ZrTaW2Ge2 (space group P4mm) was studied in r²SCAN-L, where its theoretical band gap equals 0.00 eV.
Pt2WNb (space group Pmmm, orthorhombic) was studied in SevenNet-0 (machine-learned potential) (remark: without LO-TO splitting), where its highest zone-center phonon equals 158 cm⁻¹.
CuNb2CS2 (space group P3m1, trigonal) ((11-20) biaxial strain, ε = -1%) was studied in r²SCAN+SOC, where its volume equals 14.5 Å³ per atom.
Within r2SCAN, CdPb2S3 (space group Immm) is found to have a longest distance from S to its first shell of neighbours of 3.058 Å.
Within r2SCAN, Zn4MgO5 (space group I4/mmm, tetragonal) (+1.5% biaxial strain in (100), no Poisson relaxation) is found to have an energy relative to the unstrained cell of 5.813 meV/atom and a mean in-plane stress, positive in tension of 6.131 GPa.
B2PSb (space group R3m, rhombohedral) was studied in HSE06, where its theoretical smallest direct gap equals 1.766 eV.
Within r2SCAN, zinc tin arsenide (ZnSnAs2) (space group R3m, rhombohedral) is found to have a lattice constant a of 4.153 Å, a lattice constant c of 20.33 Å, a density of 5.479 g/cm³ and a mean distance to the nearest neighbour of 2.509 Å. In the lab, ZnSnAs2 (I-42d) shows a density of 5.53 g/cm³ (298 K, pycnometry).
ZnCdCs2F6 (space group Fm-3m, cubic) was studied in GAM, where its shear modulus (Hill average) equals 27.58 GPa, its Young's modulus (Hill average) equals 71.61 GPa, its elastic constant C11 equals 91.14 GPa, its elastic constant C12 equals 43.10 GPa, its elastic constant C44 equals 30.25 GPa and its highest zone-centre vibration of the computed cell equals 415.3 cm⁻¹.
Within revPBE0, Ga2AlNP2 (space group Imm2) (-1% biaxial strain in the (001) plane) is found to have a theoretical band gap of 1.80 eV.
Within rVV10, GaPSe4 (space group P-42c) (at 0.5 GPa) (remark: without LO-TO splitting) is found to have a highest zone-center phonon of 407 cm⁻¹.
Within PBEsol, Zn2HgMg2Te5 (space group R3m, rhombohedral) (1 GPa) (remark: without LO-TO splitting) is found to have a highest zone-center phonon of 289 cm⁻¹.
GaAg3La (space group Cm, monoclinic) was studied in HSE06, where its density of states within about 0.2 eV of the Fermi level equals 0.356 states/eV per atom.
Ti4Sc4SiGe3 (space group I4mm, tetragonal) was studied in PET-OMat-S (machine-learned potential), where its transverse speed of sound in a polycrystal equals 3.378 km/s and its elastic Debye temperature equals 422.7 K.
Within SevenNet-0 (machine-learned potential), Sc4Se4TeS (space group C2/m, monoclinic) is found to have a formation energy of -1.64 eV per atom.
ZnY2Si (space group Amm2, orthorhombic) was studied in HSE12, where its density of states within about 0.2 eV of the Fermi level equals 0.594 states/eV per atom and its mean Fermi velocity equals 3.053 10⁵ m/s.
Within r2SCAN, Al3Ru4W (space group I4/mmm, tetragonal) (-0.75% uniaxial deformation along [100]) is found to have a lattice constant c of 12.06 Å, a density of 10.20 g/cm³, a mean distance to the nearest neighbour of 2.587 Å, a shortest distance from W to its first shell of neighbours of 2.602 Å, a longest distance from W to its first shell of neighbours of 2.618 Å and a mean transverse strain of 0.206 %.
Within LDA, CdLi2GeBr6 (space group R3, rhombohedral) (remark: doubtful: it includes the strain energy of another functional's geometry) is found to have a formation energy of -1.28 eV per atom.
Within BEEF-vdW, Ta3S2 (space group I4/mmm, tetragonal) (keeping the V3S2 lattice) is found to have a density of states within about 0.2 eV of the Fermi level of 0.575 states/eV per atom.
Within LDA, Ag3Ga (space group P-6m2, hexagonal) (keeping the AuAg3 lattice) is found to have a density of states within about 0.2 eV of the Fermi level of 0.220 states/eV per atom.
Within PBEsol, WLiNa2O3F3 (space group R3, rhombohedral) is found to have an electron effective mass of 2.94 electron masses.
K2CsNbO4 (space group I-4) was studied in PBEsol, where its elastic constant C33 equals 50.81 GPa, its elastic constant C44 equals 9.32 GPa, its Poisson's ratio (Hill average) equals 0.370, its longitudinal speed of sound in a polycrystal equals 3.620 km/s, its transverse speed of sound in a polycrystal equals 1.642 km/s and its elastic Debye temperature equals 193.8 K.
Within PBEsol, Al4Co5Ge (space group P4/mmm, tetragonal) (+0.5% uniaxial deformation along [001]) is found to have a volume of 11.4 Å³ per atom.
Within r2SCAN, In2Ni2Sb (space group P-3m1, trigonal) (keeping the Au2In2Sb lattice) is found to have a mean distance to the nearest neighbour of 2.525 Å and a mean distance from the Ni site to its 7 nearest neighbours of 2.578 Å.
W3Ti2 (space group R-3m, rhombohedral) (+3% biaxial strain in (0001), no Poisson relaxation) was studied in HSE06 (remark: without LO-TO splitting), where its highest zone-center phonon equals 259 cm⁻¹.
Tl2Na2Se5S (space group Cm, monoclinic) was studied in r2SCAN (remark: doubtful: it relaxed to a cell whose proportions differ from the given one's by over 8%), where its longitudinal speed of sound in a polycrystal equals 2.502 km/s, its transverse speed of sound in a polycrystal equals 1.366 km/s and its elastic Debye temperature equals 147.9 K.
Ir4CaSrGe4 (space group Cmmm, orthorhombic) ((001) biaxial strain, ε = +1.5%) was studied in WC, where its theoretical band gap equals 0.00 eV.
Within PBEsol, Ti3C (space group R-3c, rhombohedral) (remark: without LO-TO splitting) is found to have a highest zone-center phonon of 632 cm⁻¹.
Within optB88-vdW, Pd2BaGe (space group R-3m, rhombohedral) is found to have a density of states within about 0.2 eV of the Fermi level of 0.616 states/eV per atom.
Within PBEsol, vanadium digermanide (VGe2) (space group I4/mmm, tetragonal) is found to have an elastic Debye temperature of 523.4 K.
silicon phosphide (SiP) (space group R-3m, rhombohedral) was studied in HSE06+D3(BJ), where its theoretical band gap equals 0.60 eV. In the lab, SiP (Cmc21) shows a band gap of 1.71 eV.
Within PET-OMAD-S (machine-learned potential), YScSi2O7 (space group C2) is found to have a volume of 12.1 Å³ per atom.
H4NF (space group P-43m, cubic) was studied in r2SCAN, where its volume equals 5.8 Å³ per atom. As measured, H4NF (P63mc) has a volume of 10.17 Å³/atom (diffraction).